CuPt-type InAlP2, tin substitutional on indium (Sn_In), 1 in every 7 substituted by DFT (LDA) (remark: doubtful: it includes the strain energy of another functional's geometry) → substitution energy E_sub 1.19 eV
rucklidgeite (PbBi2Te4) in R-3m by DFT-HSE06 → computed direct band gap 0.973 eV
CrBO3 in R-3c, Sn substituting for Cr, 1 in 8 by DFT-PBEsol → substitution energy E_sub 2.41 eV
tetragonal AlCu(110) slab in P4/mmm, 4.0 Å thick by DFT (LDA) (remark: doubtful: it includes the strain energy of another functional's geometry) → specific surface energy 1.72 J/m2
orthorhombic TaW2Mo3(010) slab in Cmm2, 6.7 Å thick by vdW-DF-cx → work function 4.57 eV
rhombohedral ZnCdSn2O6 in R3 by DFT-PBE (remark: doubtful: it includes the strain energy of another functional's geometry) → CdSnO3–ZnSnO3 mixing energy (R-3 endmembers as reference) 8.991 meV atom⁻¹
orthorhombic CoPtNi(010) slab in Imm2, 9.1 Å thick by DFT-PBE → DOS near E_F (about ±0.2 eV) 1.297 states/eV per atom, spin polarization around the Fermi energy -70.00 %, largest on-site spin moment 2.050 Bohr magnetons
tetragonal VNbO4 in I41md by DFT-PBEsol → cell parameter a 6.627 Å, unit cell dimension c 5.889 Å, volumetric mass density 5.338 g cm⁻³, average distance from each atom to its closest neighbor 1.950 Å, minimum interatomic distance 1.943 Å
VNbSe4 in P21/c, (001) surface, 11.5 Å film by DFT-PBEsol → computed band-gap energy 0.00 eV
monoclinic Hf2S2SeTe in Pm by DFT-PBE → DOS near E_F (about ±0.4 eV) 0.331 states/eV per atom
MoVS2Se2 in P-6m2, neutral V vacancy, 24-atom cell, from the pure elements by revPBE (remark: doubtful: it includes the strain energy of another functional's geometry) → ΔE_f 3.39 eV
monoclinic MgZn2CdO4 in Pm by DFT-PBE → hole effective mass m_h* harmonically averaged over directions 0.587 m0
cassiterite (SnO2), (001) slab, 9.6 Å thick by PBE+D3 → ionization energy 6.56 eV [experiment: SnO2 (rutile, P42/mnm): ionisation energy = 8.5 eV]
Bi2TaSbO8 in Immm by MACE-MPA-0 (machine-learned potential) (remark: doubtful: the cell and its end members may not have kept one structure) → BiSbO4–BiTaO4 mixing energy (Cmmm endmembers as reference) 8.940 meV atom⁻¹
B1 GaN(001) slab, 8.4 Å thick by DFT-PBE → computed band-gap energy 0.41 eV [experiment: bulk GaN (phase not stated): band gap = 3.4 eV (direct, approximate)]
monoclinic KNaTiO3 in C2/c, neutral vacancy on the potassium sublattice (V_K), calculated in a cell of 36 atoms by DFT-PBEsol → average outward displacement of the defect's nearest neighbors 0.136 Å, maximum host-atom displacement 0.194 Å
HfTiN2 in P-6m2 by PET-OMAD-S (machine-learned potential) → ΔE_f -1.86 eV per atom
CdHgZnTe3 in Imm2 by DFT-PBE → isotropic shear modulus μ (Hill approximation) 15.16 GPa, E_Hill 40.06 GPa
monoclinic In2Hf2O7(010) slab in C2/m, 9.0 Å thick by HSE06@PBE → ionization energy 8.32 eV
trigonal Mg2SnZn3S3Se3(10-10) slab in P31m, 18.1 Å thick by HSE06@PBE → EA 3.26 eV
orthorhombic W3Mo in Cmmm by DFT-PBE → DOS near E_F (about ±0.2 eV) 0.497 states/eV per atom, average Fermi velocity 7.335 10⁵ m/s
rhombohedral MnS in R-3m by DFT-PBEsol → largest on-site spin moment 3.938 Bohr magnetons [experiment: MnS (α, Fm-3m): ordered moment = 5 μB (for Mn, 4.2 K)]
MoPt2-type VNi2(100) slab, 5.1 Å thick by DFT (LDA) → DOS near E_F (about ±0.2 eV) 1.600 states/eV per atom
SrCuSb in P63/mmc, Se substituting for Sb, 1 in 8 by revPBE+D3(BJ) (remark: doubtful) → DOS near E_F (about ±0.4 eV) 0.248 states/eV per atom
Hf2RuNi in Fm-3m, (110) surface, 4.5 Å film by SevenNet-l3i5 (machine-learned potential) → specific surface energy 1.05 J/m2
CrB-type WB by DFT-PBE → mean atomic volume 10.5 Å³ per atom [experiment: WB (I41/amd): volume = 10.27 Å³/atom (diffraction)]
Lu2Si4TaNbO16 in P-4m2, neutral O vacancy (site 1 of 4), 24-atom cell by DFT-PBE → average outward displacement of the defect's nearest neighbors -0.222 Å, maximum host-atom displacement 0.227 Å
rutile TiO2(100) slab in P42/mnm, 9.3 Å thick by DFT-PBE → ionization energy 7.67 eV [experiment: TiO2 (P42/mnm): ionisation energy = 8.2 eV ((110) face)]
orthorhombic Na2Bi2SeS3 in Imm2 by SevenNet-l3i5 (machine-learned potential) → ΔE_f -0.72 eV per atom
trigonal Mg3Zn3TeSe5 in P31m by DFT-PBEsol → average high-frequency dielectric constant 6.205, direction-averaged n(0) 2.491
CoNiGeSi in P21, (100) surface, 4.6 Å film by DFT-PBE → average distance from each atom to its closest neighbor 2.285 Å, geometric slab thickness excluding atomic radii 2.693 Å, minimum interatomic distance 2.278 Å
Zr2Ni in I4/mcm, (101) surface, 10.0 Å film by DFT-PBEsol → average distance from each atom to its closest neighbor 2.605 Å, geometric slab thickness excluding atomic radii 8.555 Å, minimum interatomic distance 2.521 Å